Computed values

NbTi₃Si₃Ge [Pm, monoclinic], -1% uniaxial strain parallel to [100] / PET-OMAD-S (machine-learned potential) / volume 14.8 Å³/atom
Au (gold) / PBE / density 18.01 g/cm³ / mean distance to the nearest neighbour 2.950 Å / lattice constant a 4.173 Å / mean distance from the Au site to its 12 nearest neighbours 2.950 Å; vs expt.: density 19 g/cm³ (298 K), a = 4.08 Å (fcc)
δ′-NbN [P63/mmc], started as NiAs type / r2SCAN / transverse speed of sound in a polycrystal 4.641 km/s / elastic Debye temperature 694.7 K; vs expt.: NbN (hexagonal epsilon-NbN, P63/mmc): transverse speed of sound 4.91 km/s (ceramic, 300 K, ultrasonic interferometry), Debye temperature 738 K (ceramic, 300 K, from elastic constants, ultrasonic interferometry)
Ba₂TiPbO₆ [P4/mmm, tetragonal] / r2SCAN / lowest optical phonon at the zone centre (negative if imaginary) -310.2 cm⁻¹
GeTeO₄ [Cmmm, orthorhombic], pressurized to 15 GPa / PET-MAD-S 1.6 (machine-learned potential) / volume 11.1 Å³/atom
Sr2MgWO6 [I4/m], at 20 GPa / PBE / calculated smallest direct gap 3.200 eV; vs expt.: Sr2MgWO6 (I4/m) at ambient pressure: optical gap 3.6 eV (at room temperature, from the onset of optical absorption)
Ge₂As₂Te₅ [P3̄m1, trigonal], +2.4% isotropic strain within the (0001) plane / rVV10 / energy relative to the unstrained cell 7.948 meV/atom / mean in-plane stress, positive in tension 1.779 GPa
Ag₂TiWO₆ [R3, rhombohedral], pressurized to 6 GPa / PBE / calculated smallest direct gap 2.169 eV
TiGe [F4̄3m, cubic], in the unit cell of SnGe / PBEsol / shear modulus (Hill average) 4.70 GPa / Young's modulus (Hill average) 13.41 GPa / elastic constant C11 34.54 GPa / elastic constant C12 28.01 GPa / elastic constant C44 6.00 GPa
YScBN₃ [P3m1, trigonal] / PBEsol (remark: without LO-TO splitting) / highest zone-center phonon frequency 703 cm-1
MgSiN₂ (magnesium silicon nitride) [R3m, rhombohedral], ε_biax = +3% in the (0001) plane, all other strains zero / AM05 / mean electron effective mass 0.23 m_e
CuGaSi [P4₂/mmc, tetragonal] / PBE (remark: doubtful) / density of states within about 0.4 eV of the Fermi level 0.319 states/eV per atom
TlCrMo2O8 [P-3m1] / PBE+U / formation energy -2.04 eV/atom
ordered PbHf₀.₅Ti₀.₅O₃ [P4mm, tetragonal], +1.5% isotropic strain within the (100) plane / PBE / volume 14.2 Å³/atom
wurtzite GaP [P63mc] / LDA / elastic constant C13 43.26 GPa / elastic constant C33 196.5 GPa / elastic constant C44 42.29 GPa / Poisson's ratio (Hill average) 0.262 / Vickers hardness (empirical estimate) 7.886 GPa / longitudinal speed of sound in a polycrystal 6.230 km/s; vs expt.: GaP (F-43m): Poisson's ratio 0.31 (single crystal), longitudinal speed of sound 6.3 km/s; GaP (zincblende, F-43m): Knoop hardness 964 kgf/mm²
ordered Cd₀.₅Hg₀.₅S [R3m, rhombohedral] / RPBE / calculated band gap 0.20 eV
MnVO4 [Cmmm] / LAK / net magnetic moment 0.67 μB/atom
beta-K₂Hg₃Ge₂S₈, -3% uniaxial strain parallel to [100] / PBEsol / volume 25.7 Å³/atom; vs expt.: unstrained K2Hg3Ge2S8 (C2): volume 25.76 Å³/atom (293 K, diffraction)
PtNiSn₂ [P3̄m1, trigonal] / r2SCAN+rVV10 / density of states within about 0.2 eV of the Fermi level 0.427 states/eV per atom / mean Fermi velocity 8.493 10⁵ m/s
alpha-SnSe [Pnma] / PBEsol / hole mass (harmonic mean over directions) 0.247 m_e; vs expt.: hole mass 0.15 m_e (orthorhombic, density-of-states)
Zn₂HfSiO₆ [R3, rhombohedral], pressurized to 4 GPa / rev-vdW-DF2 (remark: doubtful) / hole mass (harmonic mean over directions) 2.825 m_e
PbSn4SeTe4 [I4/mmm] / LDA / calculated band gap 0.00 eV
TaHfCN [R3m] / PBEsol / density of states within about 0.2 eV of the Fermi level 0.290 states/eV per atom / mean Fermi velocity 7.884 10⁵ m/s / Drude plasma energy (mean over directions) 7.035 eV / Drude plasma energy (in the basal plane) 7.633 eV / Drude plasma energy (along c) 5.655 eV / resistivity times mean free path, ρλ (mean over directions) 8.830 10⁻¹⁶ Ω m²
Ta₃Nb₂VN₆ [P6̄, hexagonal], -0.5% uniaxial strain parallel to [0001] / PBEsol / volume 10.9 Å³/atom
Ba₂AlVO₆ [P4/mmm, tetragonal] / PBE / formation energy -2.68 eV/atom
Cd₂BiAsS₆ [P312, trigonal] / PBE / volume 25.7 Å³/atom
ordered Nb₀.₅Ta₀.₅Si₂ [Amm2, orthorhombic] / SevenNet-l3i5 (machine-learned potential) (remark: without LO-TO splitting) / highest zone-center phonon frequency 397 cm-1
Ta3Nb3Ga2 [Pmm2], -3% uniaxial strain along [100], other dimensions held / PBEsol / calculated band gap 0.00 eV
TlInClBr [P4mm], -1% uniaxial strain along [001] / LDA / mean electron effective mass 0.15 m_e
brownmillerite-type Sr₂In₂O₅ / r2SCAN (remark: doubtful) / hole mass (harmonic mean over directions) 0.747 m_e
WRuIr₂O₈ [Cmmm, orthorhombic] / LDA / density of states within about 0.4 eV of the Fermi level 0.417 states/eV per atom
NbSSe, freestanding sheet / GFN1-xTB (tight binding) / density of states within about 0.2 eV of the Fermi level 1.535 states/eV per atom / mean in-plane Young's modulus of the sheet 37.85 N/m